Compound	Space group	Functional	Mean atomic volume [Å³/atom]	measured
Fe2Tl7O2Cl8	I4/mmm	r2SCAN	25.1	-
MgCeF6	R-3	r2SCAN	15.7	-
PdSeS	C2/m	r2SCAN+rVV10	19.3	-
AgIO3	R3c	r2SCAN+rVV10	15.1	AgIO3 (Pca21): volume = 15.94 Å³/atom (diffraction)
LiAsO3	C2/c	HSE06	12.5	volume = 11.80 Å³/atom (diffraction)
rocksalt rubidium bromide	Fm-3m	r2SCAN+rVV10	40.1	volume = 40.65 Å³/atom (diffraction)
SrCaPb	Pnma	r2SCAN	35.7	volume = 35.84 Å³/atom (diffraction)
Fe2BiAcO6	Cm	r2SCAN+rVV10	12.6	-
Lu2BaF8	C2/m	PBE	14.0	-
NpCa2N2	P6_3/mmc	r2SCAN	19.8	-
Si2B3O4S3	C2/m	r2SCAN+rVV10	13.9	-
benitoite-type MgKP3O9	-	r2SCAN0	13.1	volume = 13.19 Å³/atom (diffraction)